First-principles data

PBEsol+DMFT gives tetragonal Mn₄TaHf₃(110) [P4/mmm, tetragonal] (4.4 Å thick film) a largest paramagnetic-state d-shell local moment at long times of 1.642 Bohr magnetons, a largest instantaneous d-shell moment m_inst of 2.488 Bohr magnetons and a mass enhancement factor of 2.496.

HSE12 gives tetragonal CdAg₂SiS₄(100) [I-42m, tetragonal] (5.5 Å thick film) a theoretical Eg^dir of 3.815 eV. In experiments on bulk CdAg2SiS4 (Pmn21), the band gap is 2.56 eV (powder, diffuse reflectance).

r2SCAN+rVV10 predicts that orthorhombic ordered Hf₀.₅Ti₀.₅C [Pmmn, orthorhombic] has a density of electronic states g(E) within roughly 0.2 eV on either side of the Fermi level of 0.127 states/eV per atom.

HSEsol predicts that tetragonal ordered Hf₂.₅Ti₀.₅Rh₂(101) [P4/mmm, tetragonal] (9.6 Å thick film) has a density of electronic states g(E) within roughly 0.2 eV on either side of the Fermi level of 0.588 states/eV per atom.

LDA gives a neutral Si vacancy in MoGeSi [P4/nmm] (24-atom cell) a density of electronic states g(E) within roughly 0.4 eV on either side of the Fermi level of 0.360 states/eV per atom.

HISS gives the (101) surface of Cu2PSe4 [I-42m] (9.7 Å film) (remark: doubtful: it includes the strain energy of another functional's geometry) a surface energy of 0.2 J m⁻².

PBEsol predicts that orthorhombic In₂ZnPdIr₂Hf₃ [Amm2, orthorhombic] has an average volume per atom of 18 Å³ per atom.

PBEsol predicts that a (010) slab of Al₃Au₂NiZrSc₂ (~12 Å slab cut parallel to {10-10} of the hexagonal parent structure, with Ag occupying the outermost Au sites) has a vacuum work function of 3.7 eV.

rVV10 gives an atomically thin sheet of rhombohedral Sb₂SSe₂ [R3m, rhombohedral] (layer count 1) a hole eff. mass (directional harmonic avg.) of 0.706 mₑ.

HSE06 predicts that ScBiSe3 [P21/m] has a smallest interatomic separation of 2.688 angstrom.

HSE06 gives tetragonal CoRu₃Sc₄(100) [I4/mmm, tetragonal] (4.4 Å thick film) a net spin moment of 0.2 μ_B/atom.

LDA gives orthorhombic ordered Rb₀.₅Li₀.₅Cl(100) [Cmcm, orthorhombic] (4.1 Å thick film) an ionization potential (IP) of 6.6 eV.